Formula, Space group, System, lab value, Functional, Remark, Result
orthorhombic Sr3PbSe4, "Pmmm, no. 47", -, -, DFT-r2SCAN, -, lattice parameter a 4.422 Å; lattice constant b 6.253 Å; lattice parameter c 8.852 Å; calculated density 5.332 g/cm³; average nearest-neighbor distance 3.123 Å
tetragonal Ba2SrRuO6, "I4/m, no. 87", "(001) biaxial strain, ε = -1%", -, DFT-r2SCAN, not the ground state, lattice parameter a 5.917 Å; lattice parameter c 8.753 Å; calculated density 6.061 g/cm³; average nearest-neighbor distance 2.128 Å; shortest bond length from Ru to its first coordination sphere 1.896 Å; maximum first-shell Ru–neighbour separation r_max 1.959 Å
epsilon-Ti2N, "P42/mnm, no. 136", "(110) biaxial strain, ε = -1%", "unstrained Ti2N (P42/mnm): density 4.91 g/cm³ (X-ray density); unstrained Ti2N (rutile, P42/mnm): a = 4.945, c = 3.034 Å", DFT-PBEsol, -, lattice parameter a 4.890 Å; lattice parameter c 2.973 Å; calculated density 5.127 g/cm³; average nearest-neighbor distance 2.043 Å; shortest bond length from Ti to its first coordination sphere 2.038 Å; maximum first-shell Ti–neighbour separation r_max 2.066 Å
hexagonal RuNi2Cu, "P-6m2, no. 187", -1.5% uniaxial deformation along [1-100], -, DFT-r2SCAN, -, lattice parameter a 2.552 Å; lattice parameter c 8.128 Å; calculated density 10.10 g/cm³; average nearest-neighbor distance 2.508 Å; shortest bond length from Ru to its first coordination sphere 2.522 Å; maximum first-shell Ru–neighbour separation r_max 2.595 Å
hexagonal NaAuC2, "P-6m2, no. 187", -, -, DFT-r2SCAN, -, lattice parameter a 4.374 Å; lattice parameter c 5.193 Å; calculated density 4.709 g/cm³; average nearest-neighbor distance 1.764 Å; mean Na–neighbor distance (6 nearest neighbors) 2.600 Å
orthorhombic Cu2SiO3, "Cmc21, no. 36", "(100) biaxial strain, ε = -1.6%", -, rVV10, -, lattice parameter a 9.576 Å; lattice constant b 6.297 Å; lattice parameter c 5.235 Å; calculated density 4.275 g/cm³; average nearest-neighbor distance 1.720 Å; shortest bond length from Cu to its first coordination sphere 1.882 Å
TiZnBi, I4/mmm, -, -, DFT-r2SCAN, -, lattice parameter a 4.209 Å; lattice parameter c 13.82 Å; calculated density 8.745 g/cm³; average nearest-neighbor distance 2.836 Å; shortest bond length from Ti to its first coordination sphere 2.776 Å; maximum first-shell Ti–neighbour separation r_max 3.003 Å
trigonal TaWSe2Te2, "P3m1, no. 156", "(0001) biaxial strain, ε = +1%", -, r²SCAN+rVV10, -, lattice parameter a 3.526 Å; lattice parameter c 13.56 Å; calculated density 8.842 g/cm³; average nearest-neighbor distance 2.638 Å; shortest bond length from Se to its first coordination sphere 2.572 Å; maximum first-shell Se–neighbour separation r_max 2.585 Å
orthorhombic TaWMo4, "Cmmm, no. 65", "(010) biaxial strain, ε = -1%", -, DFT-r2SCAN, -, lattice parameter a 4.443 Å; lattice constant b 9.607 Å; lattice parameter c 4.441 Å; calculated density 13.12 g/cm³; average nearest-neighbor distance 2.725 Å; shortest bond length from Mo to its first coordination sphere 2.713 Å
rhombohedral ZnSnO3, "R32, no. 155", -, -, DFT-r2SCAN, -, lattice parameter a 5.264 Å; lattice parameter c 14.22 Å; calculated density 6.779 g/cm³; average nearest-neighbor distance 2.026 Å
trigonal Ta3W2Mo, "P3m1, no. 156", -, -, DFT-r2SCAN, -, lattice parameter a 4.585 Å; lattice parameter c 5.520 Å; calculated density 16.63 g/cm³; average nearest-neighbor distance 2.739 Å
trigonal Sr2CN2F2, "P-3m1, no. 164", -, -, DFT-HSE06, -, lattice parameter a 4.044 Å; lattice parameter c 8.360 Å; calculated density 3.552 g/cm³; average nearest-neighbor distance 1.954 Å; shortest bond length from Sr to its first coordination sphere 2.501 Å; maximum first-shell Sr–neighbour separation r_max 2.647 Å
Ir2SbAsSe2, P21, -2.25% uniaxial strain along [001], -, DFT-r2SCAN, -, lattice parameter a 6.132 Å; lattice constant b 6.132 Å; lattice parameter c 5.977 Å; calculated density 10.92 g/cm³; average nearest-neighbor distance 2.491 Å; shortest bond length from Sb to its first coordination sphere 2.554 Å
Nb6Cr, C2/m, -0.5% uniaxial strain along [100], -, DFT-r2SCAN, -, lattice parameter a 10.18 Å; lattice constant b 3.241 Å; lattice parameter c 7.352 Å; calculated density 8.461 g/cm³; average nearest-neighbor distance 2.725 Å; shortest bond length from Nb to its first coordination sphere 2.680 Å
cubic perovskite SrFeO3, Pm-3m, -, "a = 3.869 Å (perovskite, cubic or pseudocubic perovskite cell), density 5.488 g/cm³ (perovskite, from unit-cell volume)", DFT-r2SCAN, -, lattice parameter a 3.827 Å; calculated density 5.674 g/cm³; average nearest-neighbor distance 2.072 Å
tetragonal MgZn3Zr4Rh4, "I4mm, no. 107", -2.4% uniaxial deformation along [001], -, DFT-r2SCAN, -, lattice parameter a 4.653 Å; lattice parameter c 18.34 Å; calculated density 8.342 g/cm³; average nearest-neighbor distance 2.711 Å; shortest bond length from Zr to its first coordination sphere 2.737 Å; maximum first-shell Zr–neighbour separation r_max 3.519 Å
trigonal ZnHfN2, "P3m1, no. 156", +1.5% uniaxial deformation along [0001], -, DFT-r2SCAN, -, lattice parameter a 3.231 Å; lattice parameter c 5.359 Å; calculated density 9.320 g/cm³; average nearest-neighbor distance 2.042 Å; shortest bond length from Zn to its first coordination sphere 1.953 Å; maximum first-shell Zn–neighbour separation r_max 2.148 Å
BBr3, P63/m, -, "a = 6.43, c = 6.847 Å (diffraction), density 3.41 g/cm³ (hexagonal, calculated from crystal structure)", HSE06+D3, -, lattice parameter a 6.669 Å; lattice parameter c 7.234 Å; calculated density 2.986 g/cm³; average nearest-neighbor distance 1.894 Å; shortest bond length from B to its first coordination sphere 1.894 Å; maximum first-shell B–neighbour separation r_max 1.894 Å
tetragonal ScHfTaO6, "P42nm, no. 102", -, -, DFT-r2SCAN, -, lattice parameter a 4.789 Å; lattice parameter c 9.481 Å; calculated density 7.643 g/cm³; average nearest-neighbor distance 2.013 Å; shortest bond length from Sc to its first coordination sphere 2.098 Å; maximum first-shell Sc–neighbour separation r_max 2.124 Å
tetragonal Pd3Au, "I4/mmm, no. 139", pressurized to 2 GPa, -, DFT-r2SCAN, -, lattice parameter a 3.950 Å; lattice parameter c 7.887 Å; calculated density 13.93 g/cm³; average nearest-neighbor distance 2.791 Å; shortest bond length from Au to its first coordination sphere 2.791 Å; maximum first-shell Au–neighbour separation r_max 2.793 Å
sylvanite (AuAgTe4), -, -, "b = 4.478 Å (X-ray structure refinement, on the paper's own axes), density 8.16 g/cm³ (sylvanite, from specific gravity)", DFT-r2SCAN, -, lattice parameter a 9.005 Å; lattice constant b 4.605 Å; lattice parameter c 10.24 Å; calculated density 7.681 g/cm³; average nearest-neighbor distance 2.710 Å; interaxial angle β in the conventional cell 123.9 deg
hexagonal TiAs, "P-6m2, no. 187", "(0001) biaxial strain, ε = -3%", -, DFT-r2SCAN, -, lattice parameter a 3.381 Å; lattice parameter c 3.407 Å; calculated density 6.047 g/cm³; average nearest-neighbor distance 2.591 Å; shortest bond length from As to its first coordination sphere 2.591 Å; maximum first-shell As–neighbour separation r_max 2.591 Å
anti-ThCr2Si2-type La2BiO2, -, -, a = 4.084 Å (powder), DFT-PBEsol, -, lattice parameter a 4.032 Å; lattice parameter c 14.07 Å; calculated density 7.532 g/cm³; average nearest-neighbor distance 2.614 Å
monoclinic LaIn2BiTe4, "P2/m, no. 10", -, -, DFT-r2SCAN, -, lattice parameter a 7.973 Å; lattice constant b 4.591 Å; lattice parameter c 8.277 Å; calculated density 6.294 g/cm³; average nearest-neighbor distance 3.252 Å; interaxial angle β in the conventional cell 108.7 deg